Computed values

formula  space group  case  theory  result  lab value
Tl₃SeO₄F  I4/mcm  ε_[001] = +2.4%, uniaxial  r²SCAN  unit cell dimension a 7.477 Å; cell length c 12.12 Å; theoretical density 7.601 g/cc; average nearest-neighbor distance ⟨dNN⟩ 2.163 Å; minimum first-shell coordination distance d_min of O 1.662 Å; first-shell O bond distance (max.) 1.662 Å  -
Ta₃Nb₄  I4/mmm  -  GGA-PBEsol  unit cell dimension a 3.277 Å; cell length c 22.93 Å; theoretical density 12.33 g/cc; average nearest-neighbor distance ⟨dNN⟩ 2.834 Å  -
C10H22  P-1  at 0.5 GPa  HSE06+D3  unit cell dimension a 3.999 Å; b lattice parameter 4.481 Å; cell length c 13.28 Å; theoretical density 1.036 g/cc; average nearest-neighbor distance ⟨dNN⟩ 1.094 Å; minimum first-shell coordination distance d_min of H 1.090 Å  C10H22 (P-1): a = 4.174, b = 4.724, c = 13.507 Å (150 K, on the paper's own axes)
ordered Si₀.₅Ge₀.₃₇₅Sn₀.₁₂₅  Cmm2  -  r²SCAN  unit cell dimension a 7.987 Å; b lattice parameter 8.017 Å; cell length c 5.667 Å; theoretical density 4.109 g/cc; average nearest-neighbor distance ⟨dNN⟩ 2.421 Å  -